Calculated properties

## trigonal Sn3Ge4C in P3m1, trigonal, uniaxial [0001] strain of +2%, laterally clamped
HSE03 results
computed VBM–CBM gap: 0.00 eV

## orthorhombic Ag2MnZrSe4 in Fmm2, orthorhombic
PBEsol results
computed VBM–CBM gap: 1.08 eV

## VCo3 in Pm-3m
HSE06 results
computed VBM–CBM gap: 0.00 eV

## Zn2SeS in P-4m2, 1 + 1 superlattice
HSE06 results
computed VBM–CBM gap: 2.78 eV

## trigonal PbZn2SeTe2 in P3m1, trigonal
r2SCAN+rVV10 results
computed VBM–CBM gap: 0.00 eV

## monoclinic Ga2O3
r2SCAN results
computed VBM–CBM gap: 3.02 eV
measured: band gap 5.0 eV (β)

## hcp Ba in P63/mmc, started as hcp
HSE06 results
computed VBM–CBM gap: 0.00 eV
measured: Ba (bcc, Im-3m): band gap 0 eV (a metal, no gap)

## orthorhombic PbZnS2 in Pmn2_1, orthorhombic, at 4 gigapascals
r2SCAN+rVV10 results
computed VBM–CBM gap: 1.17 eV

## CdZnIn4O8 in F-43m
CAM-B3LYP results
computed VBM–CBM gap: 5.69 eV

## cubic Mg6NPAs2 in Fm-3m, cubic
HSE06 results
computed VBM–CBM gap: 1.51 eV

## triclinic Au2SbAsS4 in P1, triclinic
PBEsol+D3(BJ) results
computed VBM–CBM gap: 0.85 eV

## scheelite-type LuVO4 in I4_1/a, tetragonal, [100]–[001] shear strain: +1.5%
r2SCAN+rVV10+SOC results
computed VBM–CBM gap: 2.92 eV
measured: unstrained LuVO4 (I41/amd): band gap 3.76 eV (optical absorption)

## sphalerite-type CdSe, (110) biaxial strain, ε = -1%
HSE06 results
computed VBM–CBM gap: 1.49 eV
measured: unstrained CdSe (sphalerite, F-43m): band gap 1.7 eV (300 K, direct)

## KSnH in P21/m
rev-vdW-DF2 results
computed VBM–CBM gap: 0.44 eV

## tetragonal LiLa2CuO2S2 in P-4m2, tetragonal, (100) biaxial strain, ε = -0.8%
HISS results
computed VBM–CBM gap: 3.78 eV

## trigonal SrZn2P2 in P-3m1, trigonal
HSE06@PBE results
computed VBM–CBM gap: 1.51 eV
measured: band gap 1.7 eV (powder, diffuse reflectance)

## tetragonal ordered TiPtSi0.5Ge0.5 in P-4m2, tetragonal
LDA results
computed VBM–CBM gap: 0.86 eV

## hexagonal Mg3Y3PdSi2 in P-62m, hexagonal
HSE12s results
computed VBM–CBM gap: 0.00 eV

## hexagonal TaZn5 in P-62m, hexagonal, lattice fixed to that of TaAu5
r2SCAN+SOC results
computed VBM–CBM gap: 0.00 eV

## Hf2TiS2Se4 in P3m1, -4.5% biaxial strain in the (0001) plane, other dimensions held
r2SCAN+rVV10 results
computed VBM–CBM gap: 0.00 eV

## CdNi in R-3m
vdW-DF-C09 results
computed VBM–CBM gap: 0.00 eV

## tetragonal Fe6TlGe in P4/mmm, tetragonal
HISS results
remark: doubtful: it relaxed to a cell whose proportions differ from the given one's by over 8%
computed VBM–CBM gap: 0.00 eV

## cubic CaF2
HSE06 results
computed VBM–CBM gap: 9.35 eV
measured: band gap 11.8 eV

## monoclinic Ba4AsSe2I in P2/m, monoclinic
GLLB-SC results
computed VBM–CBM gap: 1.71 eV

## tetragonal Cs4Na4Po3Te in I4mm, tetragonal
B1WC results
computed VBM–CBM gap: 2.31 eV

## orthorhombic ordered Mg0.25Hg0.75Te in Amm2, orthorhombic, lattice fixed to that of CdHg3Te4
r2SCAN results
remark: doubtful: the gap is so narrow that the bands may be crossed or inverted
computed VBM–CBM gap: 0.09 eV

## Lu4S3O4 in Amm2
r2SCAN+D3(BJ) results
computed VBM–CBM gap: 2.20 eV

## tetragonal zircon BiVO4 in I41/amd
HISS results
computed VBM–CBM gap: 4.23 eV

## V2CSn in P63/mmc, on the lattice of V2CGe
HSE06 results
computed VBM–CBM gap: 0.00 eV

## trigonal HfMoSe2Te2 in P-3m1, trigonal, lattice fixed to that of HfZrSe2Te2
HISS results
computed VBM–CBM gap: 0.42 eV

## tetragonal ordered Mg0.5Zn0.5O in I4_1/amd, tetragonal, -1.6% [001] uniaxial strain
HSE06 results
computed VBM–CBM gap: 3.85 eV
measured: Mg0.5Zn0.5O (alloy): band gap 4.5 eV (film)

## hexagonal Ra2SrBr6 in P-62m, hexagonal, lattice fixed to that of Ba2SrBr6
PBEsol results
computed VBM–CBM gap: 3.52 eV